wurtzite InP (P63mc) (-3% biaxial strain in the (10-10) plane) was studied in hybrid DFT (HSE06), where its computed E_gap equals 1.6 eV. In the lab, InP (P63mc) shows a band gap of 1.42 eV (nanostructure, 300 K, photoluminescence). Within LAK, tetragonal CuNi₄Zn₅ (P4/mmm) is found to have a computed E_gap of 0.0 eV. trigonal TiNbNi₂Zn₂ (P3̄m1) was studied in hybrid DFT (HSE06), where its computed E_gap equals 0.0 eV. tetragonal Zn₂SeS (P4̄m2) was studied in DFT (r2SCAN), where its computed E_gap equals 2.2 eV. KClF2 (P63/mmc) was studied in DD-r2SCANH, where its computed E_gap equals 8.7 eV. Within HISS, rhombohedral Ga₅NP₄ (R3m) is found to have a computed E_gap of 0.7 eV. Within DFT (PBEsol), MgCd2Nd (Fm-3m) is found to have a computed E_gap of 0.0 eV. rhombohedral Ba₄MgSe₅ (R3̄m) was studied in DSH, where its computed E_gap equals 3.2 eV. Within AM05, rhombohedral Ti₃VC₂ (R3̄m) (on the lattice of Ti3TaC2) is found to have a computed E_gap of 0.0 eV. Within AM05, rhombohedral In₄Al₃As₂Bi₅ (R3m) is found to have a computed E_gap of 0.0 eV. monoclinic Mg₃Te₂S (Cc) (at 1.5 GPa) was studied in hybrid DFT (HSE06), where its computed E_gap equals 3.3 eV. orthorhombic ScIr₂AgB₂ (Cmmm) was studied in DFT (PBEsol), where its computed E_gap equals 0.0 eV. Within hybrid DFT (HSE06), trigonal TiReSeTe₃ (P3m1) is found to have a computed E_gap of 0.0 eV. tetragonal GaB₂N₂P (I4̄m2) (-1.5% biaxial strain in the (110) plane) was studied in TASK, where its computed E_gap equals 1.3 eV. tetragonal indium orthoarsenate (I4₁/a) was studied in evGW@r2SCAN, where its computed E_gap equals 4.4 eV. Within hybrid DFT (HSE06), rhombohedral Sn₂HfSiO₆ (R3) is found to have a computed E_gap of 2.8 eV. Within hybrid DFT (HSE06), tetragonal CaMgF₄ (I4₁/a) is found to have a computed E_gap of 9.3 eV. Within DFT (r2SCAN), tetragonal Cs₃Au₂Br (P4/mmm) is found to have a computed E_gap of 2.1 eV. hexagonal zirconium disulphide (P6₃mc) (+1% uniaxial strain along [11-20]) was studied in HSE06+D3, where its computed E_gap equals 1.9 eV. In the lab, unstrained ZrS2 (phase not stated) shows a band gap of 1.68 eV (single crystal, 298 K, indirect, E perpendicular to c, optical transmission). Within DSH, rhombohedral Ba₄MgS₅ (R3̄m) (on the lattice of Ba4MgSe5) is found to have a computed E_gap of 3.9 eV. rhombohedral LaCeTiAlO₆ (R3) was studied in DFT (PBEsol), where its computed E_gap equals 0.0 eV. rhombohedral SnGe₄Se₄Te (R3m) (+1.5% biaxial strain in the (0001) plane) was studied in B3PW91, where its computed E_gap equals 1.1 eV. Within DD-RSH-CAM, rhombohedral WTeO₆ (R3̄) is found to have a computed E_gap of 4.3 eV. tetragonal Ba₄SrO₅ (I4/m) (+3.38% shear strain between [110] and [001]) was studied in hybrid DFT (HSE06), where its computed E_gap equals 3.5 eV.